Calculated properties

Compound & Symmetry & Case & Method & Remark & Result & experiment \\
\hline
potassium sodium manganese hydride KNaMnH₆ & P4₂/mmc & - & DFT (r2SCAN) & doubtful: it includes the strain energy of another functional's geometry & energy relative to the F-43m order 0.910 meV/atom & - \\
ilmenite cadmium titanate & R3̄ & at 8 GPa & LDA (VWN) & - & calculated band gap 3.00 eV & CdTiO3 (R-3): band gap 4.03 eV (film, 174.85 nm, UV-Vis transmission) \\
CuF₆KNaRb & F4̄3m & - & DFT (r2SCAN) & - & calculated band gap 1.92 eV & - \\
strontium bismuth titanium oxide SrBi₂TiO₆ & R3 & - & hybrid DFT (HSE06) & - & energy of formation -2.12 eV per atom & - \\